* orthorhombic CTe2 (carbon ditelluride) (Pbcn), +0.8% (001) biaxial strain: HSE06+D3 V/N 39 A^3/atom
* orthorhombic LiAgAl2Sn2Se8 (Imm2), under uniaxial strain of +1.5% in the [001] direction: TASK strong-absorption onset (α = 10 μm⁻¹) 3.066 eV, power reflection coefficient at 589 nm 21.12 %, index of refraction n for 589 nm light 2.662, extinction coefficient κ (λ = 589 nm) 0.298, index of refraction n for 193 nm light 2.709, extinction coefficient κ (λ = 193 nm) 1.891
* LaNi3PtAl6 (Amm2): DFT-HSE06 E_f -0.8 eV per atom
* hexagonal ZnS (zinc monosulfide) (P63mc), under uniaxial strain of +1.5% in the [1-100] direction: PET-MAD-S 1.6 (machine-learned potential) V/N 20 A^3/atom [expt.: unstrained ZnS (16-layer polytype, P63mc): volume = 19.78 Å³/atom (diffraction)]
* orthorhombic CaGe2Te3 (Immm): DFT-HSE06 (remark: doubtful) CBM effective mass 0.12 m_0
* Zr5Si4 (R-3m), +2.25% biaxial strain in the (0001) plane, other dimensions held: SG4 (remark: doubtful) E_strained − E_unstrained 14.97 meV per atom
* α-quartz silicon(IV) oxide: non-SCC DFTB (tight binding) V/N 12 A^3/atom [expt.: volume = 12.55 Å³/atom (diffraction)]
* trigonal In4Al2NAs5 (P3m1), at a pressure of 4.5 GPa: PET-OMat-S (machine-learned potential) V/N 23 A^3/atom